| compound | symmetry | case | theory | remark | result | observed |
|---|---|---|---|---|---|---|
| PdTeI₂ | P2₁/m | two-dimensional crystal, 2 layers | HSE06+D3(BJ) | - | E_vac − E_CBM 5.53 eV | - |
| NiC₂O₄ | P2₁/c | neutral missing Ni atom, 28-atom cell | HSE06 | not the ground state | theoretical widest gap in the density of states around EF 1.515 eV; theoretical electronic gap between occupied and empty levels 0.333 eV; net spin magnetic moment per cell 4 μB; maximum spin magnetic moment on a single atom 1.578 μB | - |
| (110)-oriented Pd₄CoFe surface | P4/mmm | 7.6 Å film | PBEsol+DMFT | - | theoretical electronic band gap 0.00 eV | - |
| (110)-oriented cubic double perovskite MoYBa₂O₆ surface | - | 8.8 Å film | GGA-PBEsol | - | electronic density of states near the Fermi level (within about 0.2 eV) 0.452 states/eV per atom | - |
| Sc3ZnN | Cmcm | (110) surface, 6.3 Å film | HSE06 | - | theoretical electronic band gap 0.00 eV | - |
| purple plague (AuAl2) | Fm-3m | Ru substituting for Au, 1 in 8 | BEEF-vdW | doubtful: it includes the strain energy of another functional's geometry | ΔE_sub -0.23 eV | - |
| SnSSe | P6₃mc | Ga incorporated on the Sn sublattice, 1 in 8 | MGGAC | doubtful | net spin magnetic moment per cell 0.959 μB; maximum spin magnetic moment on a single atom 0.188 μB | - |
| In2Al2N3P | Pm | neutral P interstitial, 32-atom cell | r²SCAN | - | max. displacement of host atoms 1.176 Å | - |
| Ni₅AgTe₈ | I4̄m2 | neutral Ag-on-Ni antisite (4-fold site), 28-atom cell, from the pure elements | optB86b-vdW | doubtful: it includes the strain energy of another functional's geometry | energy of formation 0.34 eV | - |
| La₂BaSe₃ | P3̄m1 | - | r²SCAN | - | cell parameter a 4.407 Å; c-axis lattice parameter 10.97 Å; volumetric mass density 5.870 g/cm^3; mean nearest-neighbour distance 3.100 Å; separation of the closest pair of atoms 3.049 Å | - |
| 2H-NiBaO₃ | P6₃/mmc | Rb incorporated on the Ba sublattice, 1 in 6 | AK13 | - | theoretical widest gap in the density of states around EF 1.708 eV; theoretical electronic gap between occupied and empty levels 0.000 eV | - |
| Nb₄Ti₃Ta₂ | Fmmm | - | MS-B86bl | - | electronic density of states near the Fermi level (within about 0.4 eV) 1.575 states/eV per atom | - |
| ordered Ga₀.₈₇₅Al₀.₁₂₅As | Cm | neutral As-on-Ga antisite (site 3 of 7), 48-atom cell | HSE06 | - | theoretical widest gap in the density of states around EF 0.417 eV; theoretical electronic gap between occupied and empty levels 0.417 eV; net spin magnetic moment per cell 0.000 μB; maximum spin magnetic moment on a single atom 0.000 μB | - |
| (001)-oriented Cu₂AgAu₂Pd₂ surface | C2/m | 5.9 Å film | EAM (force field) | - | specific surface energy 1.59 J m⁻² | - |
| (101̄0)-oriented InIrNb surface | P6̄2m | 20.0 Å film | r2SCAN+D3(BJ)+SOC | - | work function 4.43 eV | - |
| (112̄0)-oriented In₂CuAgNi₂ surface | P3m1 | 8.7 Å film | GGA-PBEsol | - | specific surface energy 1.08 J m⁻² | - |
| GaV₄C₂ | Cmcm | Cd incorporated on the Ga sublattice, 1 in 6 | optPBE-vdW | doubtful: it includes the strain energy of another functional's geometry | ΔE_sub 1.79 eV | - |
| LaMg₄Ca₃ | P4/mmm | - | MS0 | - | electronic density of states near the Fermi level (within about 0.2 eV) 0.962 states/eV per atom | - |
| BaAuZnGa2 | I-4m2 | (100) surface, 9.2 Å film | GGA-PBEsol | - | work function 3.60 eV | - |
| L21 AlFeCo₂ | - | - | r2SCAN+rVV10 | - | electronic density of states near the Fermi level (within about 0.4 eV) 0.347 states/eV per atom; spin polarization near the Fermi level 7.62 %; maximum spin magnetic moment on a single atom 2.893 μB | CoFe0.5Al0.5 (Pm-3m): ordered moment 2.68 μB (film, 10 nm, for Fe, 300 K, XMCD sum rules) |
| (001)-oriented FeTeO₃F surface | P2₁/c | 12.3 Å film | HSE06 | not the ground state | mean nearest-neighbour distance 1.882 Å; vertical distance between the film's topmost and bottommost nuclei 10.60 Å; separation of the closest pair of atoms 1.854 Å | - |
| (100)-oriented Al₇Ga₅ surface | C2/m | 6.6 Å film | GGA-PBEsol | - | work function 4.34 eV | - |
| HgTl4S2 | P-1 | (100) surface, 7.8 Å film | vdW-DF-C09 | - | E_vac − E_CBM 3.38 eV | - |
| CaPtP | P63/mmc | (11-20) surface, 6.0 Å film | r²SCAN | - | work function 3.88 eV | - |
| (010)-oriented NbScO₄ surface | C2/c | 10.5 Å film | TASK | doubtful: the cells may differ in a second way, such as a distortion that only some of them made, so their differences needn't come from the stated change | E_vac − E_VBM 6.76 eV | - |
| PtRhFe₄ | F4̄3m | neutral Fe-on-Pt antisite, 24-atom cell | SOGGA11 | - | electronic density of states near the Fermi level (within about 0.4 eV) 1.296 states/eV per atom; spin polarization near the Fermi level 13.14 %; net spin magnetic moment per cell 41.71 μB; maximum spin magnetic moment on a single atom 2.993 μB | - |
| Y₄AsTe₃ | Cmmm | P incorporated on the As sublattice, 1 in 4 | r²SCAN | - | electronic density of states near the Fermi level (within about 0.4 eV) 0.426 states/eV per atom | - |
| Y₄SbBi₃ | P2/c | neutral missing Bi atom (site 1 of 3), 32-atom cell | SCAN+rVV10 | doubtful: the average over energy may be far from the value at the Fermi level itself, and can even change the other way | electronic density of states near the Fermi level (within about 0.4 eV) 0.235 states/eV per atom | - |
| UCe₃B₃C₅ | Pmm2 | - | SevenNet-0 (machine-learned potential) | doubtful: the cell and its end members may not have kept one structure | E_mix (ref. U₄B₃C₅ and Ce₄B₃C₅, both Pmm2) 27.32 meV/atom | - |
| Ga₄HgSb₄Se | R3m | Al incorporated on the Ga sublattice (site 4 of 4), 1 in 16 | HSE12s+SOC | - | theoretical widest gap in the density of states around EF 0.423 eV; theoretical electronic gap between occupied and empty levels 0.423 eV | - |
| PdTi₄S₈ | C2/m | P incorporated on the S sublattice (site 1 of 3), 1 in 16 | HSE06 | - | electronic density of states near the Fermi level (within about 0.4 eV) 0.199 states/eV per atom | - |
| TiHf₅N₆ | P6̄m2 | neutral missing Ti atom, 48-atom cell | HSE06 | - | electronic density of states near the Fermi level (within about 0.4 eV) 0.205 states/eV per atom | - |